Computed values

ordered Ga0.5Al0.5Sb (R3m), at 2 GPa by r2SCAN -> a-axis lattice constant 4.308 Å, c 21.09 Å, calculated density 5.000 g/cm³, mean nearest-neighbor separation 2.633 Å, smallest first-neighbour distance of antimony 2.630 Å, maximum first-shell bond length around antimony 2.648 Å
InAl3BAs5 (R3m) by r2SCAN -> a-axis lattice constant 3.960 Å, c 49.01 Å, calculated density 4.349 g/cm³, mean nearest-neighbor separation 2.368 Å
YAlTe2 (Pm) by PBEsol -> a-axis lattice constant 4.161 Å, lattice constant b 4.254 Å, c 6.125 Å, calculated density 6.042 g/cm³, mean nearest-neighbor separation 2.840 Å, angle between the a and c axes of the conventional cell 109.9 degrees
α-quartz SiO2 (P3221), at 4 GPa by r2SCAN -> a-axis lattice constant 4.770 Å, c 5.304 Å, calculated density 2.864 g/cm³, mean nearest-neighbor separation 1.607 Å, smallest first-neighbour distance of oxygen 1.607 Å, maximum first-shell bond length around oxygen 1.614 Å [experimental value: SiO2 (quartz (low, below 573 C), P3121) at ambient pressure: a = 4.913, c = 5.404 Å; SiO2 (α-quartz (low quartz), P3121) at ambient pressure: density 2.65 g/cm³]
AuBO2 (Cc) by r2SCAN (remark: doubtful: two programs disagree under PBEsol) -> a-axis lattice constant 4.149 Å, lattice constant b 12.55 Å
PtPdNi2Si2 (P4mm) by r2SCAN -> a-axis lattice constant 3.543 Å, c 6.020 Å, calculated density 10.44 g/cm³, mean nearest-neighbor separation 2.319 Å, smallest first-neighbour distance of platinum 2.374 Å, maximum first-shell bond length around platinum 2.992 Å
Cd2OTe (I-42d) by r2SCAN -> a-axis lattice constant 5.797 Å, c 11.33 Å, calculated density 6.430 g/cm³, mean nearest-neighbor separation 2.374 Å
Ga2SSe2 (Imm2) by r2SCAN -> a-axis lattice constant 3.836 Å, lattice constant b 11.40 Å, c 5.562 Å, calculated density 4.500 g/cm³, mean nearest-neighbor separation 2.304 Å
LiBaAlBi2 (I-4m2) by r2SCAN -> a-axis lattice constant 4.500 Å, c 14.75 Å, calculated density 6.552 g/cm³, mean nearest-neighbor separation 3.021 Å
phenacite-type trigermanium tetranitride, at 10 GPa by r2SCAN -> a-axis lattice constant 7.914 Å, c 3.039 Å, calculated density 5.519 g/cm³, mean nearest-neighbor separation 1.808 Å, smallest first-neighbour distance of nitrogen 1.806 Å, maximum first-shell bond length around nitrogen 1.820 Å [experimental value: Ge3N4 (rhombohedral, R-3) at ambient pressure: density 5.25 g/cm³ (pycnometry); Ge3N4 (β, P63/m) at ambient pressure: a = 8.028, c = 3.077 Å]
LaCu2InO4 (P-3m1) by HSE06 -> a-axis lattice constant 3.596 Å, c 11.44 Å, calculated density 5.763 g/cm³, mean nearest-neighbor separation 1.944 Å, smallest first-neighbour distance of copper 1.814 Å, maximum first-shell bond length around copper 1.825 Å
TeP2O6F2 (P-3) by HSE06+D3 -> a-axis lattice constant 5.213 Å, c 6.811 Å, calculated density 3.352 g/cm³, mean nearest-neighbor separation 1.574 Å, smallest first-neighbour distance of tellurium 2.135 Å, maximum first-shell bond length around tellurium 2.135 Å
BaMg2O3 (Immm), at 8 GPa by r2SCAN -> a-axis lattice constant 3.524 Å, lattice constant b 4.101 Å, c 10.34 Å, calculated density 5.200 g/cm³, mean nearest-neighbor separation 2.108 Å, smallest first-neighbour distance of magnesium 1.977 Å
V8Rh (I4/mmm), +1.2% uniaxial strain along [001] by r2SCAN -> a-axis lattice constant 8.882 Å, c 3.024 Å, calculated density 7.106 g/cm³, mean nearest-neighbor separation 2.561 Å, smallest first-neighbour distance of rhodium 2.608 Å, maximum first-shell bond length around rhodium 2.608 Å
Pb4SnS3Se2 (Imm2) by r2SCAN -> a-axis lattice constant 4.256 Å, lattice constant b 6.038 Å, c 21.32 Å, calculated density 7.286 g/cm³, mean nearest-neighbor separation 2.977 Å, smallest first-neighbour distance of selenium 3.007 Å
Be3ZnS2Se2 (R3m) by r2SCAN -> a-axis lattice constant 3.636 Å, c 35.89 Å, calculated density 3.812 g/cm³, mean nearest-neighbor separation 2.174 Å, smallest first-neighbour distance of beryllium 2.097 Å, maximum first-shell bond length around beryllium 2.234 Å
CdPb3Sn2S6 (Pm) by PBEsol -> a-axis lattice constant 5.853 Å, lattice constant b 4.056 Å, c 12.22 Å, calculated density 6.661 g/cm³, mean nearest-neighbor separation 2.783 Å, angle between the a and c axes of the conventional cell 90.22 degrees
LiAuS (Cmme) by r2SCAN -> a-axis lattice constant 6.189 Å, lattice constant b 6.860 Å, c 5.417 Å, calculated density 6.814 g/cm³, mean nearest-neighbor separation 2.388 Å, average distance between Au and its 2 nearest neighbours 2.330 Å
ordered Ge0.8Si0.2 (C2/m) by r2SCAN -> a-axis lattice constant 20.65 Å, lattice constant b 3.977 Å, c 5.619 Å, calculated density 4.766 g/cm³, mean nearest-neighbor separation 2.413 Å, angle between the a and c axes of the conventional cell 105.8 degrees
Ni3Sn-type LaAl3 (P63/mmc) by r2SCAN -> a-axis lattice constant 6.718 Å, c 4.596 Å, calculated density 4.064 g/cm³, mean nearest-neighbor separation 2.864 Å [experimental value: a = 6.662, c = 4.609 Å (powder, X-ray diffraction), density 4.12 g/cm³ (X-ray density)]
Cd3ZnSe3Te (Cm) by HSE06 -> a-axis lattice constant 16.07 Å, lattice constant b 4.328 Å, c 7.532 Å, calculated density 5.498 g/cm³, mean nearest-neighbor separation 2.597 Å, angle between the a and c axes of the conventional cell 117.8 degrees
Ag2In2TeSe3 (C2) by r2SCAN -> a-axis lattice constant 13.56 Å, lattice constant b 6.208 Å, c 6.278 Å, calculated density 5.699 g/cm³, mean nearest-neighbor separation 2.648 Å, angle between the a and c axes of the conventional cell 116.8 degrees
Al2AsSb (P3m1) by r2SCAN -> a-axis lattice constant 4.180 Å, c 6.902 Å, calculated density 3.985 g/cm³, mean nearest-neighbor separation 2.522 Å, smallest first-neighbour distance of aluminum 2.473 Å, maximum first-shell bond length around aluminum 2.674 Å
PoCl (C2/m), +0.75% biaxial strain in the (001) plane by r2SCAN+D3(BJ) -> a-axis lattice constant 13.81 Å, lattice constant b 4.279 Å, c 10.32 Å, calculated density 6.493 g/cm³, mean nearest-neighbor separation 2.749 Å, smallest first-neighbour distance of polonium 2.552 Å
Y6Ge3Se2S (C2/m), -0.75% biaxial strain in the (001) plane by r2SCAN -> a-axis lattice constant 7.062 Å, lattice constant b 12.23 Å, c 7.175 Å, calculated density 5.340 g/cm³, mean nearest-neighbor separation 2.871 Å, smallest first-neighbour distance of sulfur 2.915 Å
Co2Ni (P-3m1) by r2SCAN -> a-axis lattice constant 2.463 Å, c 6.062 Å, calculated density 9.204 g/cm³, mean nearest-neighbor separation 2.453 Å, average distance between Co and its 12 nearest neighbours 2.464 Å
ordered Fr2Se0.5S2.5 (Cm) by r2SCAN -> a-axis lattice constant 11.46 Å, lattice constant b 7.838 Å, c 8.342 Å, calculated density 5.017 g/cm³, mean nearest-neighbor separation 2.723 Å, angle between the a and c axes of the conventional cell 90.61 degrees
TiZn (P4/mmm) by r2SCAN -> a-axis lattice constant 2.811 Å, c 3.882 Å, calculated density 6.129 g/cm³, mean nearest-neighbor separation 2.778 Å, average distance between Ti and its 12 nearest neighbours 2.789 Å
KNaMg2P2 (P4mm) by r2SCAN -> a-axis lattice constant 4.381 Å, c 7.285 Å, calculated density 2.050 g/cm³, mean nearest-neighbor separation 2.817 Å, average distance between Mg and its 4 nearest neighbours 2.612 Å
Cd3HgSTe3 (Pm), at 3 GPa by HSE06 -> a-axis lattice constant 7.255 Å, lattice constant b 4.422 Å, c 7.674 Å, calculated density 6.426 g/cm³, mean nearest-neighbor separation 2.647 Å, smallest first-neighbour distance of sulfur 2.527 Å
calcium hafnium oxide (CaHfO3) (R-3) by r2SCAN -> a-axis lattice constant 5.541 Å, c 15.22 Å, calculated density 6.561 g/cm³, mean nearest-neighbor separation 2.095 Å
WMn2Ga (Fm-3m) by r2SCAN -> a-axis lattice constant 6.097 Å, calculated density 10.65 g/cm³, mean nearest-neighbor separation 2.640 Å